First-principles data

* delafossite CuGaO2: DFT-PBEsol theoretical largest energy gap near the Fermi level 0.932 eV, theoretical highest occupied to lowest unoccupied eigenvalue gap 0.932 eV [observed: band gap 2.55 eV (powder, optical absorption)]